| Formula | Symmetry | System | observed | Functional | Remark | Result |
|---|---|---|---|---|---|---|
| rhombohedral Cr₃MnSi₄ | R3 | +0.8% biaxial strain in the (0001) plane | - | DFT-LDA | - | near-Fermi-level density of states (DOS, window half-width ≈ 0.2 eV) 1.095 states/eV per atom; DOS spin polarization near E_F 4.80 %; strain energy E_s 1.777 meV per atom; mean in-plane stress (negative in compression) 3.510 GPa |
| trigonal InGa₅N₆ | P3m1 | +3% biaxial strain in the (0001) plane | - | r2SCAN meta-GGA | - | volume per atom 12.6 Å³/atom |
| MgCdZn2O4 | Amm2 | -0.8% uniaxial strain along [010] | - | r2SCAN meta-GGA | - | directionally averaged hole effective mass (harmonic mean) 0.678 m₀ |
| monoclinic ScNbVMo | Pm | +0.75% uniaxial strain along [100] | - | DFT (PBE) | - | near-Fermi-level density of states (DOS, window half-width ≈ 0.2 eV) 1.297 states/eV per atom; ⟨v_F⟩ 2.759 10⁵ m/s; strain energy E_s 0.282 meV per atom; uniaxial tensile stress (negative in compression) 0.656 GPa |
| elpasolite Cs2LiYCl6 | Fm-3m | -1% uniaxial strain along [110] | unstrained Cs2LiYCl6 (Fm-3m): band gap 7.5 eV (estimate from optical spectroscopy) | HSE06 hybrid DFT | - | calculated band-gap energy 6.35 eV |
| hexagonal MoBC | P6̄m2 | - | - | r2SCAN meta-GGA | doubtful: it relaxed to a cell whose proportions differ from the given one's by over 8% | near-Fermi-level density of states (DOS, window half-width ≈ 0.2 eV) 0.563 states/eV per atom; ⟨v_F⟩ 4.953 10⁵ m/s |
| WSSe | - | nanosheet, -1% biaxial strain in its plane | - | Stillinger-Weber (force field) | - | strain energy E_s 2.909 meV per atom; average in-plane stress (tensile positive) -1.602 N/m |
| SnSiO4 | Pmn21 | - | - | rigid-ion Morse (force field) | - | volume per atom 10.1 Å³/atom |
| orthorhombic SrTiO₃ | Amm2 | at 1.5 GPa | SrTiO3 (Pm-3m) at ambient pressure: density 5.11 g/cm³ (theoretical full density) | DFT (PBEsol) | - | cell length a 3.885 Å; lattice constant b 5.496 Å; c-axis length 5.497 Å; density 5.192 g/cm^3; nearest-neighbor distance averaged over all atoms 2.087 Å; shortest center-to-vertex distance in the Sr coordination polyhedron 2.722 Å |
| CrTaS4 | Cmmm | +1.5% uniaxial strain along [010] | - | MACE-MPA-0 (machine-learned potential) | - | volume per atom 19.4 Å³/atom |
| B3 AlP | - | -0.5% biaxial strain in the (110) plane | - | DFT-LDA | - | strain energy E_s 0.596 meV per atom; mean in-plane stress (negative in compression) -0.906 GPa |
| monoclinic Hf₄PtMg | C2/m | - | - | r2SCAN meta-GGA | - | near-Fermi-level density of states (DOS, window half-width ≈ 0.2 eV) 0.611 states/eV per atom |
| KNiCrF6 | Imma | - | - | PBE+U | - | maximum local spin moment 2.900 μ_B |
| trigonal Hf₃Ru₃BiAs₂ | P3 | - | - | DFT (PBEsol) | - | volume per atom 17.0 Å³/atom |
| rhombohedral MgSnN₂ | R3m | - | - | DFT (PBE) | - | cell length a 3.439 Å; c-axis length 16.96 Å; density 4.907 g/cm^3; nearest-neighbor distance averaged over all atoms 2.065 Å; shortest center-to-vertex distance in the Sn coordination polyhedron 2.010 Å; maximum distance from Sn to its first-shell neighbors 2.162 Å |
| orthorhombic CsGeI₂Br | Pmmm | +1% uniaxial strain along [100] | - | DFT (PBEsol) | - | volume per atom 37.7 Å³/atom |
| monoclinic AuGaO₃ | C2/c | - | - | DFT (PBEsol) | - | E_form -0.93 eV/atom |
| orthorhombic PbTiO₃ | Amm2 | - | PbTiO3 (P4mm): volume 12.66 Å³/atom (90 K, diffraction) | PET-OMAD-S (machine-learned potential) | - | volume per atom 12.4 Å³/atom |
| orthorhombic NbMo | Cmmm | +1.8% shear strain between [010] and [001] | - | DFT (PBE) | - | near-Fermi-level density of states (DOS, window half-width ≈ 0.2 eV) 0.633 states/eV per atom; ⟨v_F⟩ 7.431 10⁵ m/s; strain energy E_s 2.001 meV per atom; tangential stress 2.087 GPa |
| monoclinic Nb₂TiRe | P2/m | +2.4% biaxial strain in the (001) plane | - | PW91 | - | near-Fermi-level density of states (DOS, window half-width ≈ 0.2 eV) 1.034 states/eV per atom; strain energy E_s 16.25 meV per atom; mean in-plane stress (negative in compression) 6.513 GPa |
| elpasolite Rb2KScF6 | Fm-3m | - | - | WC | doubtful | directionally averaged hole effective mass (harmonic mean) 5.749 m₀ |
| HfZr3O8 | C222 | +2.25% biaxial strain in the (001) plane | - | r2SCAN meta-GGA | doubtful | directionally averaged hole effective mass (harmonic mean) 2.183 m₀ |
| trigonal ordered Hf₀.₅Zr₀.₅Cl₃ | P312 | at 6 GPa | - | PBE+D3(BJ) | - | ΔV/V_0 -13.91 % |
| Mn2AlB2 MAB phase | Cmmm | - | volume 9.35 Å³/atom (diffraction) | DFT (PBE) | - | volume per atom 9.1 Å³/atom |
| tetragonal La₂Pd₃IrGa₄ | P4mm | - | - | WC | - | near-Fermi-level density of states (DOS, window half-width ≈ 0.2 eV) 0.837 states/eV per atom |
| hexagonal HfCl₃ | P6₃/mcm | - | - | DFT-LDA | doubtful: it includes the strain energy of another functional's geometry | energy relative to the P3̄1m phase -26.48 meV per atom |
| fluorite ZrO₂ | - | - | band gap 5.8 eV (cubic fluorite, indirect) | HSE06@PBE | - | calculated band-gap energy 5.41 eV |
| CuPt-ordered In₀.₅Ga₀.₅Sb | R3m | +1% biaxial strain in the (0001) plane | - | DFT (PBEsol) | without LO-TO splitting | highest phonon wavenumber at q = 0 (without LO–TO splitting) 201 1/cm |
| MoVS3Se | P3m1 | - | - | PBE+D3(BJ) | - | near-Fermi-level density of states (DOS, window half-width ≈ 0.2 eV) 0.338 states/eV per atom; DOS spin polarization near E_F -45.85 %; maximum local spin moment 0.681 μ_B |
| W2Mo2S3Se5 | Cm | +2% biaxial strain in the (100) plane | - | r²SCAN+D3(BJ) | - | volume per atom 20.1 Å³/atom |
| orthorhombic ScHO₂ | Cmc2₁ | at 4 GPa | - | r²SCAN+D3(BJ) | without LO-TO splitting | highest phonon wavenumber at q = 0 (without LO–TO splitting) 3032 1/cm |
| ZnSnI₄ | - | nanosheet | - | DFT (PBE) | - | nearest-neighbor distance averaged over all atoms 2.954 Å; vertical distance between the top and bottom atoms 3.530 Å; cell length a 4.286 Å; lattice constant b 7.725 Å; average distance from the Zn site to its 6 nearest neighbors 2.917 Å |